With LDA, we obtain for rocksalt cesium fluoride in Fm-3m (remark: without LO-TO splitting) a highest zone-center phonon of 139 cm⁻¹. When CsF (Fm-3m) is measured, the highest zone-centre phonon is 127 cm⁻¹ (film, far-infrared transmission).
Calculations on Si4C3Ge in R3m with rev-vdW-DF2 yield a density of states within about 0.2 eV of the Fermi level of 0.245 states/eV per atom.
With PBEsol, we obtain for AlInMgO4 in R3m (+1.6% (0001) biaxial strain) a strain normal to the (0001) plane of -1.350 %.
Calculations on Cu2GaO8Sc3 in R-3m (under biaxial strain of +3% in the (11-20) plane, other dimensions fixed) with PBE yield a largest spin moment on one atom of 0.579 μB and a mean in-plane stress, positive in tension of 6.941 GPa.
Calculations on ordered Mg0.5Zn0.5Se in P3m1 with LDA yield a hole mass (harmonic mean over directions) of 0.330 m_e, a shear modulus (Hill average) of 20.19 GPa, a Young's modulus (Hill average) of 54.44 GPa, an elastic constant C11 of 88.75 GPa and an elastic constant C12 of 47.29 GPa.
With GFN1-xTB (tight binding), we obtain for ordered Zr0.25Ti0.75O2 in C222 (remark: doubtful) a hole mass (harmonic mean over directions) of 3.545 m_e.
Calculations on PtS4Zr in C2/m (uniaxial strain ∥ [001]: -0.8%) with rVV10 yield a longest distance from Zr to its first shell of neighbours of 2.594 Å and a mean transverse strain of 0.262 %.
With HSE06@PBE, we obtain for ordered Rb3Ga0.5Al0.5O3 in Cm (under biaxial strain of -3.6% in the (001) plane, other dimensions fixed) a calculated smallest direct gap of 4.346 eV.
Calculations on SeSnTe in P3m1 with LDA yield a density of states within about 0.2 eV of the Fermi level of 0.523 states/eV per atom and a mean Fermi velocity of 7.165 10⁵ m/s.
Calculations on cubic perovskite lead metastannate with MS2 yield a calculated band gap of 1.94 eV. In the lab, PbSnO3 (Fd-3m) shows a band gap of 2.8 eV (powder, UV-vis diffuse reflectance).
Calculations on In3GaP4 in P-43m (-3.6% uniaxial strain along [110]) with PBE0@PBE yield a calculated band gap of 2.17 eV. In experiments on In0.75Ga0.25P (P63mc), the band gap is 1.6 eV (nanostructure, 10 K, photoluminescence assigned to band-to-band emission).
Calculations on Hf2O8TaW in Cmm2 with PBEsol yield a density of 9.824 g/cm³, a mean distance to the nearest neighbour of 2.020 Å, a lattice constant a of 6.826 Å, a lattice constant b of 6.877 Å, a lattice constant c of 6.119 Å and a mean distance from the Hf site to its 6 nearest neighbours of 2.102 Å.
With SCAN, we obtain for ScYAl2N4 in P4/mmm a hole mass (harmonic mean over directions) of 0.333 m_e.
Calculations on CaIn2 in P63/mmc (+1.2% (0001) biaxial strain) with PBEsol yield a volume of 26.4 Å³ per atom.
With PBEsol, we obtain for AlNTa in P4/nmm a volume of 13.0 Å³ per atom.
With GFN1-xTB (tight binding), we obtain for As2B3InN2 in P3m1 a lowest optical phonon at the zone centre (negative if imaginary) of -147.7 cm⁻¹.
Calculations on Bi2Se in P-3m1 (+2.4% (10-10) biaxial strain) with PBEsol yield a density of states within about 0.4 eV of the Fermi level of 0.421 states/eV per atom, an energy relative to the unstrained cell of 6.393 meV/atom and a mean in-plane stress, positive in tension of 1.460 GPa.
With PBEsol, we obtain for ordered Al0.5Ga0.5P0.5As0.5 in Pmc21 (under an applied pressure of 0.5 GPa) (remark: doubtful) a mean electronic relative permittivity of 10.23 and a long-wavelength refractive index (mean over directions) of 3.198.
With HSE06@PBE, we obtain for ordered Ga0.8Al0.2As in Imm2 (uniaxial strain ∥ [100]: -0.75%) a calculated band gap of 1.45 eV. As measured, Ga0.8Al0.2As (alloy, F-43m) has a band gap of 1.76 eV (film, low temperature, -400 mV bias, photocurrent onset).
Calculations on ordered Sn0.25Si0.75C in Amm2 (uniaxial strain ∥ [001]: +1.5%) with PBE yield a longest distance from Si to its first shell of neighbours of 2.009 Å and a mean transverse strain of -0.381 %.
With PBEsol, we obtain for ordered Nb0.5Ta0.5VO4 in Pmmm a magnetic moment of 0.28 μB per atom.
With MS2, we obtain for WVS4 in P-6m2 a magnetic moment of 0.15 μB per atom.
Calculations on AgAuIn4Sn4 in C2 (+1.6% (010) biaxial strain) with PET-OMat-S (machine-learned potential) yield a volume of 26.3 Å³ per atom.
With PBE, we obtain for Ga2N3Sc in P3m1 a volume of 12.7 Å³ per atom.